Calculated properties

| crystal | space group | system | functional | remark | result | experimental value |
|---|---|---|---|---|---|---|
| Al4Cu3PdLa2 | C222 | - | GGA-PBEsol | - | mean density of states in a window of roughly ±0.4 eV centred on EF 0.670 states/eV per atom | - |
| NiTaSi | P-62m | neutral Ta vacancy, 27 atoms/cell | HSE06 | - | mean density of states in a window of roughly ±0.4 eV centred on EF 0.365 states/eV per atom | - |
| Zn4Cu5Ag | P4/mmm | Ag-site Li, substitution level 1/4 | GGA-PBEsol | - | mean density of states in a window of roughly ±0.4 eV centred on EF 0.272 states/eV per atom | - |
| BiWSc2O8 | Cmmm | - | GGA-PBEsol | - | mean density of states in a window of roughly ±0.4 eV centred on EF 0.111 states/eV per atom; isotropic shear modulus μ (Hill approximation) 77.21 GPa; Young's modulus E in the Hill approximation 201.4 GPa; Poisson's ratio (Voigt–Reuss–Hill average) 0.304; aggregate compressional wave velocity VP 6.358 km s⁻¹; transverse elastic wave velocity in the polycrystal 3.372 km s⁻¹ | - |
| LaAgGa6 | P4/mmm | neutral Ag vacancy, 32-atom cell | GGA-PBEsol | - | mean density of states in a window of roughly ±0.4 eV centred on EF 0.297 states/eV per atom | - |
| Zn4CuPd3Sr2 | P-4m2 | Zn-site Al (site 1 of 3), dopant: Al, 12.5% | r2SCAN+SOC | - | mean density of states in a window of roughly ±0.4 eV centred on EF 0.417 states/eV per atom | - |
| AuSc5Mg4 | P4/mmm | Mg-site Al (8-fold site), substitution level 1/16 | HSE06 | - | mean density of states in a window of roughly ±0.4 eV centred on EF 0.645 states/eV per atom | - |
| ordered Zr0.25Ti0.75N | I4/mmm | - | LDA | - | mean density of states in a window of roughly ±0.4 eV centred on EF 0.439 states/eV per atom | - |
| LaSrSi4 | I-4m2 | - | vdW-DF3-opt2 | - | mean density of states in a window of roughly ±0.4 eV centred on EF 0.336 states/eV per atom | - |
| NiCoMo2Si2 | R3m | - | r2SCAN+rVV10+SOC | - | mean density of states in a window of roughly ±0.4 eV centred on EF 0.990 states/eV per atom | - |
| Pt3NiCuAl7 | Amm2 | neutral Al vacancy (site 4 of 5), 24-atom cell | HSE06 | - | mean density of states in a window of roughly ±0.4 eV centred on EF 0.331 states/eV per atom | - |
| Zn8Ir4Sr | C2/m | - | HSE06 | - | mean density of states in a window of roughly ±0.4 eV centred on EF 0.288 states/eV per atom | - |
| Ca4In3 | R-3 | neutral Ca vacancy (next to 2 Ca and 6 In), 28-atom cell | BLYP | - | mean density of states in a window of roughly ±0.4 eV centred on EF 0.594 states/eV per atom | - |
| Zr5CdPb3 | P63/mcm | - | OFR2 | - | mean density of states in a window of roughly ±0.4 eV centred on EF 0.772 states/eV per atom | - |
| Ni3IrGe2 | Pmc21 | neutral Ge vacancy (next to 4 Ir and 5 Ni), 24 atoms/cell | HLE17 | - | mean density of states in a window of roughly ±0.4 eV centred on EF 0.605 states/eV per atom | - |
| Ti7NbN8 | R-3m | Bi substituting for Ti (site 1 of 4), 14.3% Bi | SOGGA | - | mean density of states in a window of roughly ±0.4 eV centred on EF 0.371 states/eV per atom | - |
| Ga2ZnCuLa | I-4m2 | neutral Ga vacancy, 25 atoms/cell | r²SCAN | - | mean density of states in a window of roughly ±0.4 eV centred on EF 0.497 states/eV per atom | - |
| Sn3PtS5Te3 | Cm | - | N12 | - | mean density of states in a window of roughly ±0.4 eV centred on EF 0.226 states/eV per atom | - |
| Ga11ZnTi4 | P4mm | Ti-site Hf (site 2 of 4), dopant: Hf, 25% | r²SCAN | - | mean density of states in a window of roughly ±0.4 eV centred on EF 0.271 states/eV per atom | - |
| Mg24B47C | R32 | - | GGA-PBEsol | - | mean density of states in a window of roughly ±0.4 eV centred on EF 0.218 states/eV per atom | - |
| 9M-IrBaO3 | - | Ir-site Pb (site 4 of 4), substitution level 1/6 | MVS | - | mean density of states in a window of roughly ±0.4 eV centred on EF 0.336 states/eV per atom; DOS spin polarization near EF -32.14 %; total magnetic moment per cell 2.952 μ_B; highest spin moment of any atom 0.855 μ_B | - |
| Bi2InSr | P4/mmm | neutral native In interstitial, 32 atoms/cell | GGA-PBEsol | - | mean density of states in a window of roughly ±0.4 eV centred on EF 0.456 states/eV per atom | - |
| tetragonal AlPt3 | P4/mbm | Al-site Zn, dopant: Zn, 25% | AM05 | - | mean density of states in a window of roughly ±0.4 eV centred on EF 0.625 states/eV per atom | - |
| GaNi2La | R-3m | Ni-site Fe, substitution level 1/16 | HSE06 | - | mean density of states in a window of roughly ±0.4 eV centred on EF 0.503 states/eV per atom | - |
| CoRhZr4 | I422 | Zr-site Hf, substitution level 1/16 | HSE06 | - | mean density of states in a window of roughly ±0.4 eV centred on EF 0.790 states/eV per atom | - |
| tetragonal Fe2B | I4/mcm | - | HISS | - | mean density of states in a window of roughly ±0.4 eV centred on EF 0.236 states/eV per atom; DOS spin polarization near EF -1.25 %; highest spin moment of any atom 2.858 μ_B | ordered moment = 1.9 μB (tetragonal CuAl2-type, for Fe) |
| MnSe(11-20) | P63/mmc | film thickness 3.8 Å | GGA-PBEsol | not the ground state | mean density of states in a window of roughly ±0.4 eV centred on EF 0.917 states/eV per atom; DOS spin polarization near EF 16.89 %; highest spin moment of any atom 3.687 μ_B | - |
| VTi2Zr2N5 | R3m | N-site C (next to 3 V and 3 Zr), substitution level 1/20 | r²SCAN | doubtful | mean density of states in a window of roughly ±0.4 eV centred on EF 0.370 states/eV per atom | - |
| Sc2FeSiSn | C2/m | neutral native Si interstitial, 30 atoms/cell | GGA-PBEsol | - | mean density of states in a window of roughly ±0.4 eV centred on EF 0.666 states/eV per atom | - |
| CuMoTiZr | F-43m | neutral Ti antisite on the Mo site, 32 atoms/cell | LDA | - | mean density of states in a window of roughly ±0.4 eV centred on EF 0.846 states/eV per atom | - |
| Ga2Mg | Fd-3m | - | GGA-PBEsol | - | mean density of states in a window of roughly ±0.4 eV centred on EF 0.450 states/eV per atom | - |
| Mo5W7 | Cmmm | - | HSE06 | - | mean density of states in a window of roughly ±0.4 eV centred on EF 0.401 states/eV per atom | - |